Calculated properties

| compound | symmetry | functional | result | measured |
|---|---|---|---|---|
| 2H-CdI2 | - | HSEsol | theoretical VBM–CBM gap 3.29 eV | band gap 3.48 eV (an indirect gap, at 77 K, by optical absorption, on a single crystal) |
| tetragonal ordered MgIn2.5Ga0.5 | P4/mmm | DFT-PBE | average volume per atom 24.3 Å^3/atom | - |
| orthorhombic MgScSi | Pnma | DFT (r2SCAN) | largest atomic magnetic moment 0.15 μ_B; magnetisation μ0M 0.06 T; spin polarization ratio at the Fermi energy (absolute value) 8 %; energy change from FM to the most stable non-FM ordering 3 meV per magnetic atom | - |
| AgPbAuS2 | C2/c | hybrid DFT (HSE06) | theoretical min. direct gap 1.58 eV | - |
| hexagonal TiBaS3 | P63/mmc | DFT (r2SCAN) | average volume per atom 23.0 Å^3/atom | - |
| tetragonal Zn4RbAs3 | P4/mmm | r2SCAN+rVV10 | theoretical min. direct gap 0.31 eV | band gap 0.58 eV (polycrystal, Arrhenius fit of intrinsic resistivity above 595 K) |
| hexagonal InCo3Y2 | P63/mmc | DFT (r2SCAN) | average volume per atom 18.0 Å^3/atom | - |
| monoclinic TiMnSe4 | P2/m | r2SCAN+rVV10 | average volume per atom 21.6 Å^3/atom | - |
| Cs2PdBr4 | P4/mmm | HSEsol | net magnetization 0.00 μB per atom | - |
| orthorhombic MnMg3Te4 | Pnma | r2SCAN+rVV10 | largest atomic magnetic moment 4.41 μ_B; magnetisation μ0M 0.00 T; energy change from FM to the most stable non-FM ordering -2.5 meV per magnetic atom | - |
| orthorhombic CuK2O2 | Cmmm | r2SCAN+rVV10 | average volume per atom 15.2 Å^3/atom | - |
| orthorhombic CuSiO3 | Pmma | vdW-DF3-opt2 | average potential for lithium uptake down to 1.5 V 2.99 V; specific capacity for lithium down to 1.5 V 384 mAh/g; share of the capacity that could be charge-compensated by complete reduction of copper 100 % | - |
| tetragonal Mg2BaO3 | I4/mmm | DFT (r2SCAN) | ΔEf -2.83 eV/atom | - |
| tetragonal Ir4GdB4 | P42/n | DFT-PBE | net magnetization 0.00 μB per atom | - |
| hexagonal Zn3Cs2N2S | P-62m | DFT (r2SCAN) | ΔEf -0.22 eV/atom | - |
| CsKH2 | P63/mmc | hybrid DFT (HSE06) | theoretical VBM–CBM gap 3.50 eV | - |